When Y2Pt4ZnGa3 (P-4m2) is calculated with SevenNet-0 (machine-learned potential), the volume is 19 Å³ per atom.
We ran HSE06 on Hg4Au3AgS4 (P-1, #2) ((100) in-plane biaxial strain of -1.5%) and found that its calculated smallest direct gap is 2.019 eV, its energy relative to the unstrained cell is 2.230 meV/atom and its mean in-plane stress, positive in tension is -0.704 GPa.
We ran PBEsol on Ru4IrCoSi2 (P-4m2) (on the lattice of Fe4IrCoSi2) and found that its calculated band gap is 0.0 eV.
When VHf2Te6 (C2/m, #12) is calculated with rVV10, the net moment is 0.2 μB per atom.
When TiCdK2O4 (I-4, #82) (applied [001]–[110] shear of +2.25%) is calculated with r2SCAN, the mean distance to the nearest neighbour is 2.088 Å, the shortest distance from O to its first shell of neighbours is 1.822 Å and the longest distance from O to its first shell of neighbours is 1.828 Å.
We ran r2SCAN on Au4Ba3Sr (P3m1, #156) (lattice parameters set to SrCa3Au4 values) and found that its elastic constant C33 is 10.62 GPa, its elastic constant C44 is 13.06 GPa, its Poisson's ratio (Hill average) is 0.340, its longitudinal speed of sound in a polycrystal is 2.132 km/s, its transverse speed of sound in a polycrystal is 1.050 km/s and its elastic Debye temperature is 112.2 K.
In experiments on unstrained B2O3 (B2O3-I (hexagonal), P3121), the density is 2.56 g/cm³. In experiments on unstrained B2O3 (P3121), a = 4.336, c = 8.34 Å. When boric oxide-I (-3% [0001] uniaxial strain) is calculated with r2SCAN, the lattice constant a is 4.355 Å, the lattice constant c is 8.104 Å, the density is 2.606 g/cm³, the mean distance to the nearest neighbour is 1.368 Å, the shortest distance from B to its first shell of neighbours is 1.367 Å and the longest distance from B to its first shell of neighbours is 1.374 Å.
We ran HISS on NiIn2Co5 (R3m, #160) ((10-10) in-plane biaxial strain of -2%) and found that its calculated band gap is 0.0 eV.
When Au3Pd3V2 (Fmmm, #69) is calculated with r2SCAN, the lattice constant a is 7.848 Å, the lattice constant b is 7.980 Å, the lattice constant c is 8.112 Å, the density is 13.23 g/cm³ and the mean distance to the nearest neighbour is 2.798 Å.
When YLaCN2O2 (P3m1, #156) is calculated with r2SCAN, the volume is 15 Å³ per atom.
We ran r2SCAN on AlYSc2N4 (Cm, #8) and found that its energy of formation is -1.8 eV per atom.
As measured, unstrained Rh3Pu (Pm-3m) has a volume of 16.11 Å³/atom (diffraction). We ran rVV10 on Rh3Pu (Pm-3m, #221) ((110) in-plane biaxial strain of +2%) and found that its volume is 17 Å³ per atom.
When MoCl6 (P-31m, #162) (at p = 2 GPa) is calculated with evGW0@r2SCAN, the calculated smallest direct gap is 2.384 eV.
When C7H6As2 (P21, #4) is calculated with rVV10, the shear modulus (Hill average) is 4.53 GPa, the Young's modulus (Hill average) is 12.05 GPa and the Poisson's ratio (Hill average) is 0.331.
When BiPd2Cu6Sb (P-6m2, #187) is calculated with r2SCAN, the reflectance at 589 nm is 62.13 %, the refractive index at 589 nm is 2.606, the extinction coefficient at 589 nm is 3.811, the refractive index at 193 nm is 1.187 and the extinction coefficient at 193 nm is 1.804.
We ran HSE06+D3(BJ) on C10H4P2S2 (P21/c) and found that its volume is 11 Å³ per atom.